r2SCAN predicts that orthorhombic perovskite TiCaO₃ (biaxially strained by -1% in the (001) plane) has a V/N of 11 Å³ per atom. Experiment gives unstrained TiCaO3 (Pnma) a volume of 11.17 Å³/atom (diffraction).
PBEsol gives NiPd₃Pt₄Si₈ in Pm, monoclinic (biaxially strained by +3% in the (001) plane) an electronic density of states near the Fermi level (within about 0.4 eV) of 0.299 states/eV per atom and an average in-plane stress (σxx + σyy)/2 (tensile > 0) of 7.475 GPa.
PBE predicts that TlYOSe in Pmm2, orthorhombic (biaxially strained by +0.8% in the (010) plane) has a maximum distance from Tl to its first-shell neighbors of 3.021 Å and an εzz (z normal to the (010) plane) of -0.758 %.
PET-OMat-S (machine-learned potential) gives GeSi3 in P-4m2 (-4.5% biaxial strain in the (001) plane, other dimensions held) (remark: without LO-TO splitting) a highest phonon wavenumber at q = 0 (without LO–TO splitting) of 527 cm⁻¹. Experiment gives Si0.75Ge0.25 (diamond-type random alloy, Fd-3m) a highest zone-centre phonon of 502 cm⁻¹ (film, 300 K, Raman scattering).
PBE predicts that ordered CuIn₀.₅Al₀.₅O₂ in P3̄1m, trigonal has a reciprocal of the direction-averaged inverse hole effective mass of 3.374 m_e and a relative energy vs. P3̄m1 ordering of -50.84 meV atom⁻¹.
r2SCAN predicts that Al₄TaTi in Amm2, orthorhombic has a calculated electronic band gap of 0.0 eV.
LDA predicts that Zr2TiNiSi4 in Pm (-3% biaxial strain in the (100) plane) has an electronic density of states near the Fermi level (within about 0.2 eV) of 0.529 states/eV per atom.
PBEsol gives ZnTe in P6₃mc, hexagonal (under uniaxial strain of -0.5% in the [0001] direction) a V/N of 28 Å³ per atom. Measurements on unstrained ZnTe (F-43m) find a volume of 28.22 Å³/atom (diffraction).
PBE gives V₂Se₅ in Cmmm, orthorhombic (remark: doubtful) an electronic density of states near the Fermi level (within about 0.2 eV) of 0.470 states/eV per atom and a spin polarization ratio near the Fermi energy of 2.53 %.
PBEsol predicts that ordered Ge₀.₇₅Si₀.₂₅O₂ in Cmmm, orthorhombic (remark: doubtful) has a calculated electronic band gap of 2.2 eV.
PBE gives AlAuTe₂ in P3m1, trigonal (-3.6% biaxial strain parallel to (0001), zero out-of-plane strain) an electronic density of states near the Fermi level (within about 0.2 eV) of 0.283 states/eV per atom and a Fermi velocity averaged over the Fermi surface of 3.616 10⁵ m/s.
r2SCAN+rVV10 gives Nb2O5 in P2/m a V/N of 14 Å³ per atom. As measured, Nb2O5 (C2/c) has a volume of 11.91 Å³/atom (diffraction).
PBE predicts that ordered Sn₀.₁₂₅Ge₀.₆₂₅Si₀.₂₅ in R3m, rhombohedral (P = 4.5 GPa) has a V/N of 23 Å³ per atom.
PET-OMat-S+D3(BJ) (machine-learned potential) gives Al₃PAsSb in Cm, monoclinic (remark: without LO-TO splitting) a highest phonon wavenumber at q = 0 (without LO–TO splitting) of 419 cm⁻¹.
PBEsol gives Fe₂GeS₂Se in Pc, monoclinic (under uniaxial strain of -2.4% in the [001] direction) (remark: doubtful) a reciprocal of the direction-averaged inverse hole effective mass of 0.547 m_e.
r2SCAN+rVV10 gives ordered In₀.₂₅Ga₀.₇₅Sb in Amm2, orthorhombic (P = 2 GPa) a calculated electronic band gap of 0.2 eV. As measured, In0.25Ga0.75Sb (alloy, F-43m) at ambient pressure has a band gap of 0.5 eV (polycrystal, 300 K, electrical and optical).
PW91 gives Cd₃STe₂ in I4̄m2, tetragonal (biaxially strained by +2% in the (100) plane) a calculated lowest direct bandgap of 0.277 eV.
PBE+D3(BJ) gives In2O2ClBr in Pmm2 a V/N of 21 Å³ per atom.
PBEsol predicts that WTiC in P3m1, trigonal (biaxially strained by +2% in the (101̄0) plane) has a Fermi velocity averaged over the Fermi surface of 2.253 10⁵ m/s, an E_strained − E_unstrained of 13.74 meV atom⁻¹ and an average in-plane stress (σxx + σyy)/2 (tensile > 0) of 8.767 GPa.
LDA+U gives CrSBr in Pmmn (spins alternating (110) planes) a maximum local spin moment of 2.848 Bohr magnetons. Experiment gives CrSBr (Pmmn) an ordered moment of 3.09 μB (for Cr, at 1.8 K, by neutron diffraction, on a powder).
optB88-vdW predicts that a sheet of InS (biaxially strained in plane by +2.4%) has an E_vac − E_VBM of 6.5 eV.
PET-MAD-S 1.6 (machine-learned potential) gives half-Heusler PtTiGe (biaxially strained by -1% in the (111) plane) an E_strained − E_unstrained of 2.989 meV atom⁻¹ and an average in-plane stress (σxx + σyy)/2 (tensile > 0) of -2.837 GPa.
PET-MAD-S 1.6 (machine-learned potential) gives B2 AlCo (biaxially strained by +0.5% in the (110) plane) a V/N of 11 Å³ per atom.
GLLB-SC predicts that MgS in Fm-3m (on the lattice of MgSe) has a calculated electronic band gap of 5.1 eV.
RPBE predicts that Ta₃CN₂ in Amm2, orthorhombic (-3.6% biaxial strain parallel to (001), zero out-of-plane strain) has an electronic density of states near the Fermi level (within about 0.2 eV) of 0.203 states/eV per atom.
SevenNet-0+D3(BJ) (machine-learned potential) predicts that LaKO₂ in R3̄m, rhombohedral has a lowest zone-center optical phonon frequency (negative if imaginary) of 87.39 cm⁻¹.
HSE06 gives CdCl2-type NiCl₂ a maximum local spin moment of 1.686 Bohr magnetons. Experimentally, it has an ordered moment of 2.11 μB (for Ni).
PW91 gives tetragonal rutile SnO₂ (remark: doubtful: the gap is so narrow that the bands may be crossed or inverted) a calculated lowest direct bandgap of 0.052 eV. In experiments on SnO2 (P42/mnm), the band gap is 3.59 eV (rutile).
PBE gives SrLuAl4Ge4 in P2/m (+1.6% biaxial strain in the (001) plane) a maximum distance from Al to its first-shell neighbors of 2.629 Å and an εzz (z normal to the (001) plane) of -1.124 %.
GW (G0W0@PBE) predicts that Föppl-structure LiO (under uniaxial strain of +1% in the [112̄0] direction) has a calculated lowest direct bandgap of 5.319 eV. Experimentally, unstrained LiO (P63/mmc) has an optical gap of 3.0 eV (powder, 295 K, UV/Vis diffuse reflectance).
HSE06 gives AlScIn₂O₆ in P4/mmm, tetragonal a calculated electronic band gap of 0.0 eV.
r2SCAN gives Zr₃Ge₂SiN₈ in Pm, monoclinic (remark: doubtful) a reciprocal of the direction-averaged inverse hole effective mass of 1.465 m_e.